First-principles data

With PBE, we obtain for C2O6Zr (C222, no. 21) a cell volume per atom of 13 A^3/atom.

Calculations on InN3ScY (P3m1, no. 156) with PBEsol yield a cell volume per atom of 13 A^3/atom.

With GFN1-xTB (tight binding), we obtain for Ga2Al4PAs5 (P3m1) a cell volume per atom of 22 A^3/atom.

Calculations on NbS4W (Cm, no. 8) (uniaxial strain ε = +0.8% along [001]) with GFN1-xTB (tight binding) yield a cell volume per atom of 16 A^3/atom.

Measurements on unstrained Cu2KSe4V (Ama2) find a volume of 24.37 Å³/atom (293 K, diffraction). With PBE, we obtain for Cu2KSe4V (Ama2, no. 40) (-2% biaxial strain parallel to (100)) a cell volume per atom of 25 A^3/atom.

With PBEsol, we obtain for GeSi3 (P2/m, no. 10) (+0.8% biaxial strain parallel to (001)) a cell volume per atom of 21 A^3/atom.

With PET-OMAD-S (machine-learned potential), we obtain for C2GaV (P63mc, no. 186) a cell volume per atom of 12 A^3/atom.

With r2SCAN, we obtain for Pd2GeSi (Pmn21) a cell volume per atom of 15 A^3/atom.

Calculations on CoMnNiPd (Pmmm, no. 47) (-0.5% biaxial strain parallel to (001)) with MACE-MPA-0 (machine-learned potential) yield a cell volume per atom of 13 A^3/atom.

With PET-OMAD-S (machine-learned potential), we obtain for N2TiW (P4/mmm, no. 123) a cell volume per atom of 10 A^3/atom.

Experimentally, Rh2SnV (I4/mmm) has a volume of 15.04 Å³/atom (diffraction). Calculations on Rh2SnV (I4/mmm, no. 139) with PBEsol yield a cell volume per atom of 15 A^3/atom.

Calculations on Mo2NiPt4Si5 (Pm, no. 6) (uniaxial strain ε = +1% along [001]) with PBEsol yield a cell volume per atom of 14 A^3/atom.

Calculations on HfSe4Zr (P-4m2, no. 115) with MACE-MPA-0 (machine-learned potential) yield a cell volume per atom of 24 A^3/atom.

In experiments on unstrained AlAs (F-43m), the volume is 22.67 Å³/atom (diffraction). Calculations on wurtzite AlAs (P63mc) (-3% biaxial strain in the (10-10) plane) with MS2 yield a cell volume per atom of 22 A^3/atom.

Calculations on Ga3InSe4 (P3m1, no. 156) (-1% biaxial strain parallel to (0001)) with SevenNet-l3i5+D3(BJ) (machine-learned potential) yield a cell volume per atom of 25 A^3/atom.

With MACE-MPA-0 (machine-learned potential), we obtain for O9Pb2SnTi3 (P4/mmm, no. 123) (under an applied pressure of 8 GPa) a cell volume per atom of 12 A^3/atom.

With MACE-MPA-0+D3(BJ) (machine-learned potential), we obtain for O2PbTeTi (P4/mmm, no. 123) a cell volume per atom of 18 A^3/atom.

With PET-OMat-S (machine-learned potential), we obtain for GaN2Y (P3m1, no. 156) (+2.4% biaxial strain parallel to (0001)) a cell volume per atom of 15 A^3/atom.

Measurements on TaSe2 (P63/mmc) find a volume of 21.58 Å³/atom (diffraction). Calculations on tantalum(IV) selenide (TaSe2) (P63/mmc, no. 194) with LDA yield a cell volume per atom of 21 A^3/atom.

In experiments on CO2 (Pa-3), the volume is 14.82 Å³/atom (150 K, diffraction). Calculations on CO2 (P6422) with PW91 yield a cell volume per atom of 8 A^3/atom.

Calculations on Ti4NbN5 (I4/m) (+3% biaxial strain in the (001) plane) with PET-OMat-S (machine-learned potential) yield a cell volume per atom of 10 A^3/atom.

With PBE, we obtain for CdHgS2 (Cm, no. 8) a cell volume per atom of 26 A^3/atom.

Calculations on AsGaInSb (Pmm2, no. 25) (-1.5% biaxial strain parallel to (010)) with PBEsol+D3(BJ) yield a cell volume per atom of 27 A^3/atom.

With PBEsol, we obtain for Ti5MoIr6 (Pm) a cell volume per atom of 15 A^3/atom.